| Crystal | Space group | System | Theory | Remark | Result | experiment |
|---|---|---|---|---|---|---|
| barium platinum nitride (BaPtN) | P42/mmc, No. 131 | - | DFT-LDA | - | bulk modulus 116 GPa | - |
| manganese molybdenum phosphide (MnMoP2) | P63/mmc, No. 194 | - | DFT-LDA | - | formation energy -0.69 eV per atom | - |
| Cr3Nb7 | C2/m | - | r²SCAN | - | volume 16.0 Å³ per atom | - |
| Cu4Ni2SiGeO10 | Cm | +1.5% uniaxial strain along [001] | HSE | - | largest spin moment on one atom 1.735 μB | - |
| intermetallic Sc3IrZn2 | I4/mmm, No. 139 | I4/mmm-ordered, unlike-pair fraction 56% | MS1 | doubtful: it includes the strain energy of another functional's geometry | formation energy -0.63 eV per atom | - |
| InAsF6 | R-3, No. 148 | - | AM05 | - | electron effective mass 0.80 electron masses | - |
| cobalt nickel tantalum germanide (CoNi3TaGe) | P3m1, No. 156 | - | GGA-PBEsol | - | volume 12.0 Å³ per atom | - |
| WCoPt2 | I4/mmm | spins alternating (110) planes | r²SCAN | doubtful: it includes the strain energy of another functional's geometry | energy relative to the ferromagnetic start -20.20 meV per Co atom | - |
| tin lead magnesium selenide (Sn4PbMgSe6) | C2/m, No. 12 | - | MACE-MPA-0 (machine-learned potential) | - | volume 27.3 Å³ per atom | - |
| Hf4SnS9Se | P3m1, No. 156 | - | HSE06+D3 | - | volume 23.2 Å³ per atom | - |
| zinc nitride (Zn3N2) | I4/mmm, No. 139 | - | RPA@PBEsol | doubtful: it includes the strain energy of another functional's geometry | formation energy 0.24 eV per atom | Zn3N2 (cubic D5_3 type, Ia-3): formation enthalpy = -22.2 kJ/mol, or -0.046 eV/atom (298 K) |
| hafnium zirconium ruthenium antimonide (Hf3Zr3RuSb2) | P-62m, No. 189 | - | r²SCAN | - | volume 21.3 Å³ per atom | - |
| CO2 | Pbcn, No. 60 | 1.5 GPa | r2SCAN+D3(BJ) | - | volume 12.7 Å³ per atom | CO2 (Pa-3) at ambient pressure: volume = 14.82 Å³/atom (150 K, diffraction) |
| NaLaIn2I6 | R3 | -1.5% uniaxial strain along [0001] | PET-OMat-S (machine-learned potential) | - | volume 46.6 Å³ per atom | - |
| Y2RuNiGe4 | Amm2 | - | SevenNet-0 (machine-learned potential) | - | volume 18.7 Å³ per atom | - |
| Cs2KRbS6 | Cm | - | GGA-PBEsol | - | bulk modulus 16 GPa | - |
| RuN3O3Br | P63mc | - | r2SCAN+D3(BJ) | - | volume 18.4 Å³ per atom | - |
| XeF3 | P21/c, No. 14 | - | r2SCAN+D3(BJ) | doubtful | hole mass (harmonic mean over directions) 5.977 m_e | - |
| lead praseodymium scandium oxide (PbPr2Sc2O7) | I4/mmm, No. 139 | - | BEEF-vdW | doubtful: it includes the strain energy of another functional's geometry | formation energy -3.05 eV per atom | - |
| intermetallic Mg3In2Ga3 | Immm, No. 71 | - | r²SCAN | - | density 5.185 g/cm³; mean distance to the nearest neighbour 2.948 Å; lattice constant a 4.228 Å; lattice constant b 4.266 Å; lattice constant c 18.18 Å; mean distance from the Ga site to its 12 nearest neighbours 3.050 Å | - |
| intermetallic Rh2Mg2Sn | P-3m1, No. 164 | - | HSE | - | calculated band gap 0.00 eV | - |
| LiNaBi2Ti4O12 | Amm2, No. 38 | - | GGA-PBEsol | doubtful: it relaxed to a cell whose proportions differ from the given one's by over 8% | electron effective mass 0.65 electron masses | - |
| C2H12F6N6Ti | C2/m, No. 12 | under biaxial strain of -1.2% in the (001) plane | r2SCAN+rVV10 | - | energy relative to the unstrained cell 0.696 meV/atom; mean in-plane stress, positive in tension -0.993 GPa | - |
| Cu3AsS4 | P-43m, No. 215 | under biaxial strain of -0.8% in the (001) plane | MACE-MPA-0 (machine-learned potential) | - | volume 18.6 Å³ per atom | unstrained Cu3AsS4 (Pmn21): volume = 18.27 Å³/atom (diffraction) |
| manganese iron germanide (MnFeGe) | Pmmn, No. 59 | under biaxial strain of +2.4% in the (001) plane | GGA-PBEsol | - | lattice constant a 3.204 Å; lattice constant b 3.845 Å; lattice constant c 6.332 Å; density 7.808 g/cm³; mean distance to the nearest neighbour 2.410 Å; shortest distance from Fe to its first shell of neighbours 2.407 Å | - |
| Na9AsTe3 | Pm-3m, No. 221 | - | PET-OMat-S (machine-learned potential) | - | longitudinal speed of sound in a polycrystal 3.490 km/s; transverse speed of sound in a polycrystal 2.007 km/s; elastic Debye temperature 213.8 K | - |
| NbPt4Se8Te2 | P3m1, No. 156 | - | optPBE-vdW | - | calculated band gap 0.00 eV | - |
| molybdenum iron telluride (Mo2FeTe4) | P-1, No. 2 | - | PET-OMat-S (machine-learned potential) | - | lowest optical phonon at the zone centre (negative if imaginary) 69.03 cm⁻¹ | - |
| intermetallic TiNb2Mn3 | P4/mmm, No. 123 | +3.6% strain applied along the [001] axis | PET-OMat-S (machine-learned potential) | - | energy relative to the unstrained cell 16.04 meV/atom; uniaxial stress, positive in tension 10.01 GPa | - |
| C4H12Br4CuN2 | C2/c, No. 15 | 9 GPa | r2SCAN+SOC | - | largest spin moment on one atom 0.457 μB; largest orbital moment on one atom, in size 0.007 μB | - |
| sodium gallium telluride (NaGaTe2) | P-4m2, No. 115 | - | r²SCAN | - | calculated band gap 0.67 eV | - |
| Sn5Ge3O8 | I4mm | on the lattice of Pb5Ge3O8 | mBJ | - | hole mass (harmonic mean over directions) 1.600 m_e; median energy of the optical transitions 5.158 eV | - |